r2SCAN gives CaScNi<sub>2</sub>Ga in Imm2 a volume of 17.3 Å³ per atom. r2SCAN gives YHf<sub>4</sub>S<sub>8</sub> in R-3m a volume of 22.1 Å³ per atom. As measured, NdPt3 (Pm-3m) has a volume of 16.72 Å³/atom (diffraction). r2SCAN gives NdPt3 in Pm-3m a volume of 18.2 Å³ per atom. r²SCAN+rVV10 gives SrPdPtBi2 in P21/m a volume of 25.2 Å³ per atom. r2SCAN gives AgAuSe<sub>4</sub> in P2/c a volume of 24.0 Å³ per atom. r2SCAN gives Pd5Pt2Cu5 in C2/m a volume of 13.7 Å³ per atom. r2SCAN predicts that Rb<sub>2</sub>LiInH<sub>6</sub> in Fm-3m has a volume of 14.4 Å³ per atom. In experiments on C15H21Br3 (R3), the volume is 10.84 Å³/atom (296 K, diffraction). r²SCAN+rVV10 gives C15H21Br3 in R3 a volume of 10.2 Å³ per atom. r2SCAN predicts that Na<sub>3</sub>U<sub>2</sub>PuS<sub>6</sub> in C2/m has a volume of 23.9 Å³ per atom. r2SCAN predicts that Y3InO in C2/c has a volume of 24.0 Å³ per atom. r²SCAN+U gives CrMoO<sub>4</sub>F in P4/nmm a volume of 13.1 Å³ per atom. r2SCAN gives Ta6Fe5Ru in Cmmm a volume of 14.6 Å³ per atom.